With PBE, we obtain for rhombohedral NaAsF6 (R-3) (remark: doubtful: the cell is unstable against strain in DFT) a single-crystal elastic constant C11 of -0.42 GPa, a single-crystal elastic constant C12 of 12.61 GPa, a single-crystal elastic constant C13 of 9.01 GPa, a single-crystal elastic constant C33 of 31.75 GPa and a single-crystal elastic constant C44 of 3.72 GPa.
With SevenNet-0 (machine-learned potential), we obtain for ordered CuCl0.5Br0.5 (R-3m) a single-crystal elastic constant C11 of 79.22 GPa, a single-crystal elastic constant C12 of 55.18 GPa, a single-crystal elastic constant C13 of 44.42 GPa, a single-crystal elastic constant C33 of 89.87 GPa and a single-crystal elastic constant C44 of 2.22 GPa.
Calculations on Ta (tantalum metal) (Fm-3m) with PBEsol (remark: doubtful: the cell is unstable against strain in DFT) yield a single-crystal elastic constant C11 of 108.6 GPa, a single-crystal elastic constant C12 of 250.2 GPa and a single-crystal elastic constant C44 of 51.49 GPa.
With MACE-MPA-0 (machine-learned potential), we obtain for Ba2SbTaO6 (R-3) (remark: doubtful: the cell is unstable against strain in DFT) a single-crystal elastic constant C11 of 140.1 GPa, a single-crystal elastic constant C12 of 164.5 GPa, a single-crystal elastic constant C13 of 91.77 GPa, a single-crystal elastic constant C33 of 182.5 GPa and a single-crystal elastic constant C44 of 28.80 GPa.
With PET-OMat-S (machine-learned potential), we obtain for K5CuSe3 (P-62m) a single-crystal elastic constant C11 of 26.05 GPa, a single-crystal elastic constant C12 of 21.73 GPa, a single-crystal elastic constant C13 of 1.38 GPa, a single-crystal elastic constant C33 of 27.17 GPa and a single-crystal elastic constant C44 of -1.84 GPa.
With r²SCAN, we obtain for SrWO4 (strontium tungsten oxide) (I41/amd) (keeping the CaWO4 lattice) a single-crystal elastic constant C11 of 223.2 GPa, a single-crystal elastic constant C12 of 81.15 GPa, a single-crystal elastic constant C13 of 74.08 GPa, a single-crystal elastic constant C33 of 227.4 GPa and a single-crystal elastic constant C44 of 13.72 GPa.
With PBEsol, we obtain for CuO (copper(II) oxide) (P42/mnm) (remark: doubtful: the cell is unstable against strain in DFT) a single-crystal elastic constant C11 of 193.0 GPa, a single-crystal elastic constant C12 of 128.8 GPa, a single-crystal elastic constant C13 of 130.1 GPa, a single-crystal elastic constant C33 of 177.1 GPa and a single-crystal elastic constant C44 of -25.80 GPa.
With vdW-DF, we obtain for cuprite dicopper oxide a single-crystal elastic constant C11 of 88.33 GPa, a single-crystal elastic constant C12 of 83.11 GPa and a single-crystal elastic constant C44 of -0.42 GPa. In the lab, Cu2O (Pn-3m) shows a C11 of 121 GPa, a C12 of 105 GPa (cuprite, simple cubic, quoted earlier experiment) and a C44 of 10.9 GPa (cubic).
Calculations on ordered Hg0.5Zn0.5Al3 (P4/mmm) with PET-OMat-S (machine-learned potential) yield a single-crystal elastic constant C11 of 93.83 GPa, a single-crystal elastic constant C12 of 55.43 GPa, a single-crystal elastic constant C13 of 50.61 GPa, a single-crystal elastic constant C33 of 91.08 GPa and a single-crystal elastic constant C44 of -13.20 GPa.
Calculations on LuSbN2F2 (P-4m2) with PET-MAD-S 1.6 (machine-learned potential) yield a single-crystal elastic constant C11 of 240.5 GPa, a single-crystal elastic constant C12 of 122.1 GPa, a single-crystal elastic constant C13 of 51.09 GPa, a single-crystal elastic constant C33 of 164.4 GPa and a single-crystal elastic constant C44 of -32.76 GPa.
With PBEsol, we obtain for Ni3Ga (Fm-3m) (remark: doubtful: the cell is unstable against strain in DFT) a single-crystal elastic constant C11 of 177.3 GPa, a single-crystal elastic constant C12 of 219.0 GPa and a single-crystal elastic constant C44 of 143.0 GPa.
With PET-MAD-S 1.6 (machine-learned potential), we obtain for In4BP3Sb2 (R3m) a single-crystal elastic constant C11 of 58.02 GPa, a single-crystal elastic constant C12 of 60.00 GPa, a single-crystal elastic constant C13 of 40.24 GPa, a single-crystal elastic constant C33 of 128.6 GPa and a single-crystal elastic constant C44 of 23.93 GPa.
Calculations on EuGeP2 (P3m1) with PET-OMat-S (machine-learned potential) yield a single-crystal elastic constant C11 of 40.92 GPa, a single-crystal elastic constant C12 of 23.49 GPa, a single-crystal elastic constant C13 of 30.91 GPa, a single-crystal elastic constant C33 of 96.29 GPa and a single-crystal elastic constant C44 of -11.54 GPa.
With PBE, we obtain for B2 TaRu (Pm-3m) (remark: doubtful: the cell is unstable against strain in DFT) a single-crystal elastic constant C11 of 120.7 GPa, a single-crystal elastic constant C12 of 317.0 GPa and a single-crystal elastic constant C44 of 81.60 GPa.
With CHGNet 0.3.0 (machine-learned potential), we obtain for CuSnO2 (I4mm) (remark: doubtful: it relaxed to a cell whose proportions differ from the given one's by over 8%) a single-crystal elastic constant C11 of 85.73 GPa, a single-crystal elastic constant C12 of 63.67 GPa, a single-crystal elastic constant C13 of 10.02 GPa, a single-crystal elastic constant C33 of 11.71 GPa and a single-crystal elastic constant C44 of -0.38 GPa.
Calculations on AgIn (Pm-3m) (keeping the AgCd lattice) with PET-OMAD-S (machine-learned potential) yield a single-crystal elastic constant C11 of 98.02 GPa, a single-crystal elastic constant C12 of 117.3 GPa and a single-crystal elastic constant C44 of 14.90 GPa.